| Formula | Space group | Case | Theory | Result | measured |
|---|---|---|---|---|---|
| AsOF | Cc, #9 | - | HSE06+D3 | calculated minimum direct band gap 5.641 eV; directional harmonic mean hole mass ⟨1/mh*⟩⁻¹ 1.630 m_0 | - |
| Ga8Se5S3 | P3m1 | - | HSE06+D3 | calculated minimum direct band gap 2.064 eV | - |
| Pt3SSe5 | P31m | - | HSE06+D3(BJ) | calculated minimum direct band gap 0.170 eV | - |
| MgHgSe2 | C2/c | - | DSH | calculated minimum direct band gap 2.357 eV | - |
| Sn4GeSSe9 | Cm | - | DFT-LDA | calculated minimum direct band gap 0.460 eV | - |
| InGa4P4Sb | Imm2, #44 | (001) biaxial strain, ε = +2% | HSE06 hybrid DFT | calculated minimum direct band gap 0.937 eV; E_strain 6.546 meV atom⁻¹; average in-plane normal stress (+ tensile, − compressive) 2.331 GPa | - |
| Li7SbO6 | R3 | - | GGA-PBEsol | calculated minimum direct band gap 3.793 eV | - |
| C2H6Zn | P21/c, #14 | under an applied pressure of 6 GPa | HSE06+D3 | calculated minimum direct band gap 5.643 eV | - |
| Cs2La2OSe3 | P3m1, #156 | - | HSE06 hybrid DFT | calculated minimum direct band gap 2.790 eV; directional harmonic mean hole mass ⟨1/mh*⟩⁻¹ 0.997 m_0 | - |
| CdF2 | Pnma | - | DD-r2SCANH | calculated minimum direct band gap 7.046 eV | CdF2 (Fm-3m): smallest direct gap = 8.4 eV |
| C7H6ClNO2 | P-1, #2 | under an applied pressure of 3 GPa | HSE06+D3 | calculated minimum direct band gap 4.472 eV | - |
| Ag4SiGeS6 | P1, #1 | - | r2SCAN meta-GGA | calculated minimum direct band gap 1.268 eV | - |
| Ge6S3Se2Te | Cm, #8 | (001)-plane biaxial strain: +2.4%, cell clamped out of plane | HSE06 hybrid DFT | calculated minimum direct band gap 0.621 eV | - |
| YAlGeO5 | Pbam, #55 | - | B1WC | calculated minimum direct band gap 5.617 eV | - |
| Mo4Te7Se | Cm, #8 | (100) biaxial strain, ε = -3.6% | DFT-LDA | calculated minimum direct band gap 0.787 eV | - |
| C5H9F4Hg2NO2 | P1, #1 | - | HSE06+D3 | calculated minimum direct band gap 4.065 eV | - |